DFT results

* Gd5P7 (C2/m, monoclinic): r2SCAN formation energy per atom -1.39 eV atom⁻¹
* double perovskite Ba2MgWO6 (Fm-3m, cubic): PET-OMat, on slabs that it relaxed and DFT didn't average surface energy of the equilibrium crystal shape from slabs relaxed only with a machine-learning potential 1.00 J m⁻², area fraction of the dominant facet family in the Wulff shape (slabs relaxed by MLIP only) 67 %, equilibrium morphology flatness (slabs optimized with a machine-learning force field alone) 1, Wulff shape elongation (slabs relaxed with an MLIP only) 1, Wulff shape sphericity from slabs relaxed only with a machine-learned potential 0.95
* SnS2 (P4_2/nmc, tetragonal): r2SCAN+rVV10 formation energy per atom -0.41 eV atom⁻¹; vs expt.: SnS2 (P-3m1): formation enthalpy -0.532 eV/atom (298 K)
* La2PtGe (Amm2, orthorhombic): PBEsol intrinsic (phonon-limited) resistivity along the easy transport direction at 300 K 41.33 μΩ cm, ρ_max/ρ_min over crystal directions 3.18, phonon-limited electrical resistivity at 77 K from the Ziman formula 13.39 μΩ cm, phonon-limited TCR at 300 K 0.343 % per K, Drude relaxation time at 300 K 10.5 fs, Drude plasma frequency ω_p from PBEsol 2.71 eV
* Pt/Rh/Ru(0001) at −2% strain: VASP (RPBE) d-band center relative to the Fermi level -2.40 eV, lowest exchange energy E_ex with the second layer 0.39 eV, energy of adsorbed OH above the scaling-relation value 0.26 eV, overpotential for ORR 0.489 V, hydrogen evolution overpotential 0.12 V
* Rb2ZnHfO4 (I-4, tetragonal): r2SCAN average volume per atom 18.3 Å³/atom
* Ga2HfZrSe2 (P4mm, tetragonal): r2SCAN+rVV10 density ρ 8.30 g cm⁻³, energy relative to competing phases 54 meV per atom, cohesive energy 5.07 eV atom⁻¹, total density of states (TDOS) at E_F 0.45 per eV per atom
* CN/Ge1Si1/CN under 2% tensile strain with electron doping of 2×10¹³ cm⁻²: our DFT code (LDA, rigid bands) bandgap Stark shift 16 meV, gate voltage V_g -2.17 V, capacitance equivalent thickness 1.93 nm
* ZnIn2O2Cl4 (C2/m): r2SCAN highest hole effective mass in any crystal direction 13.7 m₀, splitting between the top two valence bands at the VBM 0.64 eV, smallest splitting between the lowest and next conduction bands near the conduction band minimum 1.75 eV, minimum energy spacing between the highest and second-highest valence bands near the band edge 0.33 eV
* ZnO (F-43m, cubic): r2SCAN Wulff-averaged surface energy 1.14 J m⁻², ECS flatness 1, elongation of the Wulff shape 1, Wulff shape sphericity Ψ 0.90, formation energy of a 5 nm nanoparticle -1.512 eV atom⁻¹
* Rb3W2Co4As6 (I4/mmm, tetragonal): r2SCAN (remark: the magnetic order is undecided) net magnetization 0.00 μ_B/atom
* ZrTe3 (P2_1/m, monoclinic): PBE average volume per atom 31.0 Å³/atom; vs expt.: volume 28.95 Å³/atom (293 K, diffraction)
* Be-doped (10^18.7 cm⁻³) GaAs alloyed with 40% GaP and grown at 600 °C with an anion share of 0.7: our DFT code (r2SCAN) log10 p (cm^-3) 18.70, log₁₀(compensating charge density/cm⁻³) 12.04, chemical-potential supersaturation -0.397 eV
* Mg2BeCl6 (2-1-11) surface (P-31m, trigonal): r2SCAN+rVV10 surface energy per unit area 0.18 J m⁻²
* SmInO3 (R-3, rhombohedral): PBEsol (remark: 4f moments left out) net magnetization 0.00 μ_B/atom
* LuPtGa (Pnma, orthorhombic): r2SCAN average volume per atom 18.5 Å³/atom
* Si: silicon with 1 Pd and 2 H added, and 1 Si removed, in charge state −1, structure b4d313: our DFT code (PBEsol) energy relative to the starting structure 0.30 eV
* Pt/Ir/BaZrO3 (BO2 termination, ε = −2%, Ti-modified oxide surface): PBEsol work per unit area to separate the interface into two free surfaces 3.54 J m⁻²
* Pd2Ga3 (P-3m1, trigonal): r2SCAN density ρ 8.64 g cm⁻³, energy relative to competing phases -5 meV per atom, cohesive energy 3.88 eV atom⁻¹, total density of states (TDOS) at E_F 0.30 per eV per atom
* LuFeB4 (Pbam, orthorhombic): r2SCAN (remark: the magnetic order is undecided) net magnetization 0.00 μ_B/atom
* La2NiI (Pnma), (100) surface: r2SCAN+rVV10 workfunction 3.43 eV
* Zr2Ir (I4/mmm), (001) surface: PBE workfunction 4.03 eV
* Th16As2O29 (I-42m, tetragonal), temperature: 300: PET-MAD, anharmonic (SCPH), static frequency at 300 K, on a structure that the potential relaxed and DFT didn't static frequency of the lowest Γ-point optical phonon at 300 K from SCPH with a machine-learned potential -32 cm⁻¹
* BaPr3Ni4 (P2/c, monoclinic), NM calculation: r2SCAN density ρ 6.80 g cm⁻³, total density of states (TDOS) at E_F 0.741 per eV per atom
* Ca3Ni8Ag (R3m): r2SCAN net magnetization 0.21 μ_B/atom
* Cl/Si5/NC slab (ε = +1%, p_s = 2.45×10¹³ cm⁻²): Quantum ESPRESSO (PBE, charged gate) bandgap Stark shift -56 meV
* Ba3BiO (Pm-3m): PBE calculated energy gap 0.00 eV
* 10^20.55 cm⁻³ B-doped germanium grown at a temperature of 900 °C: VASP (PBEsol) log10 p (cm^-3) 20.55, acceptor ionisation energy 0.00685 eV
* Sc2Zr3IrPt2 (Ama2, orthorhombic): r2SCAN calculated energy gap 0.00 eV
* Li2Al3AsO8 (R-3m), (10-14) surface: r2SCAN surface energy per unit area 1.79 J m⁻²
* SrNiSn3 (I4mm, tetragonal): PBE net magnetization 0.00 μ_B/atom
* PdZrTe4 (P2/m, monoclinic): r2SCAN+rVV10 formation energy per atom -0.58 eV atom⁻¹